Q: What does HSE06+D3(BJ) give for STaTe3Ti (P3m1)?
A: The theoretical band gap is 0.00 eV.

Q: What does DFT (PBEsol) give for CoGe3Pt4 (I4/mmm) (constrained to the CoPt4Cu3 lattice)?
A: The theoretical band gap is 0.00 eV.

Task: estimate the HSE06 hybrid DFT result for ClF6Rb (R-3m).
Answer: theoretical band gap 4.50 eV

Q: What does SCAN give for Ge8Si3Sn (P3m1)?
A: The theoretical band gap is 0.00 eV.

Task: estimate the HSE06 hybrid DFT result for Co6ZnGe (P4/mmm) (no spin).
Answer: theoretical band gap 0.00 eV

Task: estimate the LDA (VWN) result for CaMn2Sb2 (P-3m1) (+3% biaxial strain in the (0001) plane, other dimensions held) (remark: not the ground state).
Answer: theoretical band gap 0.00 eV

Q: What does WC give for Cd3Ti (Pmmn)?
A: The theoretical band gap is 0.00 eV.

Task: estimate the DFT (PBEsol) result for Al5Ti6V (P2/m).
Answer: theoretical band gap 0.00 eV

Q: What does r2SCAN meta-GGA give for Cd2FeHgTe4 (Pmm2) (+0.75% uniaxial deformation along [010])?
A: The theoretical band gap is 0.59 eV.

Q: What does HISS give for AgIrS2 (P-3m1)?
A: The theoretical band gap is 1.96 eV.

Task: estimate the HSE06 hybrid DFT result for Al3As2In3P4 (P3m1) ((0001) biaxial strain, ε_∥ = +3%, ε_⊥ = 0).
Answer: theoretical band gap 1.53 eV

Task: estimate the MS0 result for AgAl2Cu2Rh3 (Pmmm) (+1.6% uniaxial deformation along [010]).
Answer: theoretical band gap 0.00 eV

Task: estimate the HSE06 hybrid DFT result for As2Ni8P (C2/m) (+0.8% equibiaxial strain in (001)).
Answer: theoretical band gap 0.00 eV

Task: estimate the HISS result for C34H20F4O2 (P-1) (under 3 GPa).
Answer: theoretical band gap 1.66 eV

Q: What does GW (G0W0@r²SCAN) give for Br2Cl4K2Mn (I4/mmm)?
A: The theoretical band gap is 2.72 eV.

Q: What does HSE06 hybrid DFT give for CGd2N2O2 (P-3m1) ((0001) biaxial strain, ε_∥ = +1.5%, ε_⊥ = 0)?
A: The theoretical band gap is 4.90 eV.

Task: estimate the HLE16 result for C20H8Cl4N2 (P2_1/c) (under 3 GPa).
Answer: theoretical band gap 0.50 eV

Task: estimate the HSE06 hybrid DFT result for PbNbNO2 (P4/mmm) (at 3 GPa).
Answer: theoretical band gap 0.52 eV

Q: What does HSE06 hybrid DFT give for Cu4Ni3Ru (Cmm2)?
A: The theoretical band gap is 0.00 eV.

Task: estimate the mBJ result for Mg5ZnS4TeSe (Pm).
Answer: theoretical band gap 2.74 eV

Task: estimate the B3LYP result for Si4Ge3Sn (Pmm2) (+1.5% biaxial strain in the (010) plane).
Answer: theoretical band gap 1.62 eV

Q: What does HSE06 hybrid DFT give for BiCuOTe (P4/nmm)?
A: The theoretical band gap is 0.46 eV.
When it is measured, the band gap is 0.4 eV (optical measurement).

Task: estimate the HSE06 hybrid DFT result for GeMg6O8 (Fm-3m) (+0.8% equibiaxial strain in (001)).
Answer: theoretical band gap 6.14 eV

Task: estimate the HSE06 hybrid DFT result for MgSn2Cl6 (C2/m).
Answer: theoretical band gap 3.84 eV

Task: estimate the r2SCAN meta-GGA result for CuNiSnSe4 (Imma).
Answer: theoretical band gap 0.00 eV

Q: What does HLE16 give for S2Sn (Fd-3m)?
A: The theoretical band gap is 1.90 eV.
When S2Sn (CdI2 type, P-3m1) is measured, the band gap is 2.22 eV (single crystal, 300 K, indirect, allowed transitions, optical absorption).

Task: estimate the LAK result for CuIr2Zr3 (Cmmm).
Answer: theoretical band gap 0.00 eV

Task: estimate the DFT (PBEsol) result for GeNb6Sb (Pm-3).
Answer: theoretical band gap 0.00 eV

Q: What does DFT-LDA give for Mn2NiZnC (P4/mmm) (spins 120° spiral)?
A: The theoretical band gap is 0.00 eV.

Task: estimate the PBEsol0 result for Hf4SnS9Se (P3m1) (at 4 GPa).
Answer: theoretical band gap 1.69 eV

Q: What does PBEsol0 give for I5In4Tl (R-3m)?
A: The theoretical band gap is 2.20 eV.

Q: What does HSE06 hybrid DFT give for MnPdPtO6 (P-31c)?
A: The theoretical band gap is 2.39 eV.